* C2 Si1 Ta1 (P6_3mc): DFT (PBE) cell parameter a 3.224 Å, lattice parameter c 11.06 Å
* trigonal Te (P3121), (10-11) surface, 14.8 Å film: DFT (PBEsol) (remark: doubtful) average nearest-neighbour interatomic distance 2.808 Å, shortest interatomic distance 2.645 Å
* rhombohedral WS2, two-dimensional structure, 2 layers: revTPSS (remark: doubtful) conduction band minimum below the vacuum level 3.96 eV
* C1 N3 Zr4 (Cmmm), nitrogen-site oxygen (site 2 of 2), 1 in 12: MACE-MPA-0 (machine-learned potential) substitution energy -1.86 eV
* face-centered cubic Ti, (110) slab, 18.6 Å film: WC work function Φ 2.67 eV; vs expt.: Ti (P63/mmc): work function 4.3 eV
* zinc hafnium tin oxide (Zn2HfSnO6) (R3), neutral antisite tin on the zinc sublattice (site 2 of 2), 40-atom cell, from the pure elements: DFT (r2SCAN) ΔE_f 2.68 eV
* 4H hexagonal Ag: PET-OMat-S (machine-learned potential) V/N 17.8 Å³/atom; vs expt.: volume 18.04 Å³/atom (diffraction)
* cobalt nickel silicide (Co2NiSi6) (I4/mmm), (100) slab, 5.6 Å film: DFT (r2SCAN) work function Φ 5.00 eV
* Cu2TlSe2 (I4/mmm), (101) surface, 7.3 Å film: PET-OMAD-S (machine-learned potential) surface formation energy 0.35 J/m^2
* Ag2 Br1 I1 (R3m), (11-20) slab, 6.7 Å film: HSE06@PBE computed direct gap E_g,dir 2.988 eV
* WMo3N2 (Imm2), (100) surface, 8.4 Å film: RPBE (remark: doubtful) DOS within ~0.2 eV of E_F 0.567 states/eV per atom
* Mg6Cu16Si7-type Hf6Ni16Ge7, germanium-site arsenic (site 2 of 2), 1 in 7: DFT (PBE) DOS within ~0.4 eV of E_F 0.568 states/eV per atom
* intermetallic NiAl4 (I4/m), (110) slab, 17.3 Å film: DFT (PBEsol) surface formation energy 0.85 J/m^2
* C1 Hf1 N1 Ti1 (R3m), neutral nitrogen self-interstitial, 28-atom cell, from the pure elements: optB88-vdW (remark: doubtful: it includes the strain energy of another functional's geometry) ΔE_f 2.21 eV
* Bi1 Sb3 Te6 (Cm): MACE-MPA-0 (machine-learned potential) (remark: doubtful: it includes the strain energy of another functional's geometry) E_form -0.18 eV atom⁻¹
* GeO2, (001) film, about 7 Å thick, with Sn for the outermost Ge: HSE06@PBE computed direct gap E_g,dir 1.855 eV